* CNNb2 (space group P4/mmm): SevenNet-0 (machine-learned potential) G_Hill 117.2 GPa, VRH Young's modulus 312.2 GPa, elastic stiffness constant C11 455.3 GPa, elastic stiffness constant C12 323.6 GPa, elastic stiffness constant C13 152.3 GPa, elastic stiffness constant C33 629.9 GPa
* Zn2InGaO5 (space group P63/mmc), +3% biaxial strain in the (0001) plane: PET-OMat-S (machine-learned potential) E_strained − E_unstrained 14.85 meV atom⁻¹, mean in-plane stress σ_∥ (positive = tensile) 6.109 GPa
* CrLiO2 (space group C2/m): r2SCAN atomic volume 8.7 Å3/atom [expt.: CrLiO2 (R-3m): volume = 8.76 Å³/atom (diffraction)]
* Mg3CdO4 (space group Cm), at 6 GPa: PBEsol atomic volume 11.7 Å3/atom
* In5AlP4As2 (space group P3m1): r2SCAN formation energy per atom -0.41 eV per atom
* CNTaV (space group P3m1), (10-10) plane strained biaxially by +4.5%: PBEsol cell length c 5.734 angstrom, mass per unit volume 10.16 g/cc, mean nearest-neighbour distance 2.138 angstrom, min. N–1NN distance 2.122 angstrom, longest N bond length in the first coordination shell 2.264 angstrom, perpendicular strain ε_⊥ along the (10-10) normal -2.550 %
* AlInO3 (space group R32), (11-20) plane strained biaxially by -1.5%: PBE perpendicular strain ε_⊥ along the (11-20) normal 1.217 %
* sulphotsumoite (Bi3STe2), (0001) plane strained biaxially by -1.6%: HSE06 (remark: doubtful: the gap is so narrow that the bands may be crossed or inverted) calculated E_g (direct) 0.229 eV